{"compound": "Y5InN6", "space_group": "P2/m", "system": "+2.4% biaxial strain in the (010) plane", "method": "DFT (PBEsol)", "lowest optical phonon at the zone centre (negative if imaginary) [cm⁻¹]": 59.68}
{"compound": "orthorhombic Zn6Au2CuNb3", "space_group": "Cmmm, orthorhombic", "system": "-2.4% [010] uniaxial strain", "method": "r2SCAN meta-GGA", "remark": "without LO-TO splitting", "top optical phonon [cm-1]": 239}
{"compound": "sphalerite (zinc monosulfide)", "system": "biaxially strained by +2% in the (110) plane, cell otherwise fixed", "method": "MS-PBEl", "energy relative to the unstrained cell [meV/atom]": 9.762, "mean in-plane stress, positive in tension [GPa]": 3.634}
{"compound": "trigonal Ge5C", "space_group": "P3m1, trigonal", "method": "GFN1-xTB (tight binding)", "volume [Å³/atom]": 20.6}
{"compound": "W3NbSi8", "space_group": "P4/mmm", "method": "HSE06 hybrid DFT", "remark": "doubtful: it includes the strain energy of another functional's geometry", "energy of formation [eV/atom]": -0.40}
{"compound": "scheelite-type yttrium vanadate", "space_group": "I41/a, tetragonal", "method": "PET-OMat-S (machine-learned potential)", "volume [Å³/atom]": 12.2, "measured": "YVO4 (I41/amd): volume = 13.28 Å³/atom (diffraction)"}
{"compound": "tetragonal AuPd2Zr", "space_group": "I4/mmm, tetragonal", "system": "at 10 GPa", "method": "r2SCAN meta-GGA", "volume [Å³/atom]": 15.9}
{"compound": "Y4N2Br5Cl", "space_group": "Cm", "method": "r2SCAN meta-GGA", "energy of formation [eV/atom]": -2.26}